Calculated properties

Q: What does r2SCAN meta-GGA give for Cu2MnTe3 in Pmmn, No. 59?
A: The calculated band gap is 0.00 eV.

Task: estimate the HSE06+D3 result for Bi4Te3Se3 in R3m.
Answer: calculated band gap 0.40 eV

Q: What does r2SCAN meta-GGA give for the (310) surface of Sc5Se2 in C2/c?
A: The surface energy is 1.04 J m-2.

Q: What does r2SCAN meta-GGA give for LaUO4 in I41/amd, No. 141?
A: The V/N is 13.8 Å^3/atom.

Q: What does r²SCAN+rVV10 give for AlTeI in Pnma, No. 62?
A: The E_f is -0.65 eV per atom.

Q: What does HSE06+D3 give for BiInSe3 in R3m, No. 160?
A: The calculated band gap is 1.08 eV.
When BiInSe3 (alloy, R-3m) is measured, the band gap is 0.85 eV (film, optical).

Q: What does r²SCAN+rVV10 give for HgZn3Se4 in P-43m, No. 215?
A: The V/N is 23.9 Å^3/atom.

Q: What does r2SCAN meta-GGA give for monoclinic Cr3Te4?
A: The net spin moment is 1.43 μB/atom.
In experiments on it, the saturation moment per atom is 0.986 μB (monoclinic).

Task: estimate the r2SCAN meta-GGA result for Sc4TiN5 in C2/m.
Answer: crystal density 4.54 g/cm³, E_compound − E_competing phases 1 meV/atom, crystal binding energy relative to isolated atoms 6.61 eV per atom and Fermi-level density of states 0.16 per eV per atom

Q: What does r²SCAN+U give for Ca3Ni4Mn(SO4)8 in C2/m, No. 12?
A: The E_f is -1.91 eV per atom.

Task: estimate the r2SCAN meta-GGA result for CoRh3Al10 in P63/mmc.
Answer: E_f -0.72 eV per atom

Q: What does HSE06 hybrid DFT give for TlV4O8 in Cm, No. 8?
A: The net spin moment is 0.38 μB/atom.

Q: What does r2SCAN meta-GGA give for Fe12As5 in R32, No. 155?
A: The E_f is 0.00 eV per atom.

Task: estimate the the study of doping limits (r²SCAN, against HSE06's band edges) result for Zn2TeS in Cm, No. 8.
Answer: n-type doping limit (E_CBM − EF) 0.12 eV, Fermi-level limit for hole doping, measured upward from the top of the valence band -0.60 eV and lower of the two doping limits, each measured into the gap from its band edge -0.60 eV

Q: What does r²SCAN+U give for a neutral vacant nickel site (Va_Ni) in NiGeO3 in R-3, No. 148 (at the Ni-rich extreme)?
A: The E_form is 5.38 eV.

Q: What does r²SCANh give for Sr2AsBr in R-3m, No. 166?
A: The calculated band gap is 2.28 eV.

Q: What does r²SCAN+rVV10 give for the (221) surface of In32P31S in P-43m?
A: The surface energy is 1.01 J m-2.

Q: What does r2SCAN meta-GGA give for the (101) surface plane of Sc2Au2Sn in P4/mbm, No. 127?
A: The work function is 3.60 eV.

Task: estimate the r2SCAN meta-GGA result for Y2Ir3Ge5 in Ibam, No. 72.
Answer: elongation of the equilibrium crystal shape 1.11, flatness of the Wulff construction 1.08, fractional area of the dominant set of symmetry-equivalent faces on the Wulff polyhedron 20 %, area-weighted mean surface energy from the Wulff construction 1.282 J m-2, formation energy of a 5 nm nanoparticle -0.600 eV per atom and sphericity (Wulff construction) 0.96

Task: estimate the HSE06 hybrid DFT result for PbZrO3 in Pbam.
Answer: calculated band gap 3.93 eV

Task: estimate the r2SCAN meta-GGA result for a dilute F solute in TiV2C2 in Immm.
Answer: enthalpy of solution of F substituting for C -1.69 eV, solution energy of F on the C site at saturation 2.98 eV and relaxation volume of F on the C site 1.0 Å³

Q: What does RPBE give for the (130) surface plane of Zr3InN in Cmcm, No. 63?
A: The adsorption energy of NH calculated with the RPBE functional is -1.63 eV, the adsorption energy of NH2 calculated with the RPBE functional is -1.26 eV and the difference in adsorption energies ΔΔE_ads(NH − NH2) at the RPBE level is -0.37 eV.

Q: What does r2SCAN meta-GGA give for Ba5(BO3)3Cl in C2221, No. 20?
A: The net spin moment is 0.00 μB/atom.

Task: estimate the r2SCAN meta-GGA result for Bi4MgO8 in P-1, No. 2.
Answer: E_f -1.38 eV per atom

Q: What does HSE06 hybrid DFT give for SrNb2O6 (strontium metaniobate) in Pbam, No. 55?
A: The calculated minimum vertical gap between the valence and conduction bands is 4.58 eV.
Experimentally, SrNb2O6 (P21/c) has a band gap of 4.18 eV (powder, UV-vis diffuse reflectance absorption edge).

Q: What does r2SCAN meta-GGA give for the (001) surface plane of Ba4CaZnSi8B4O28 in Cm, No. 8?
A: The surface energy is 1.15 J m-2.

Q: What does r²SCAN0 give for SrPdZr7O16 in P1, No. 1 (remark: the magnetic order is undecided)?
A: The maximum local magnetic moment is 1.37 μ_B, the magnetisation μ0M is 0.08 T and the energy by which FM order is favored over the best competing order is 0.0 meV per magnetic atom.

Task: estimate the r²SCAN+D4 result for Ag3CuTa8F48 in P-1, No. 2.
Answer: E_f -3.10 eV per atom

Q: What does the study of a defect (r²SCAN, against HSE06's band edges) give for chromium substituting for titanium (Cr_Ti) in MgTiN2 in R-3m, No. 166?
A: The defect formation energy at mid-gap under the most favorable growth conditions is 0.09 eV.

Task: estimate the r²SCAN+rVV10 result for the (001) surface plane of ThTaN3 in Pnma, No. 62.
Answer: surface energy 1.81 J m-2

Q: What does r²SCAN+U give for Li2Mn2Si4O11 in P-1?
A: The crystal density is 3.16 g/cm³ and the E_compound − E_competing phases is 9 meV/atom.

Task: estimate the r2SCAN meta-GGA result for a neutral vacant sulfur site (Va_S) in spinel CdSc2S4 (at the S-rich extreme).
Answer: E_form 3.48 eV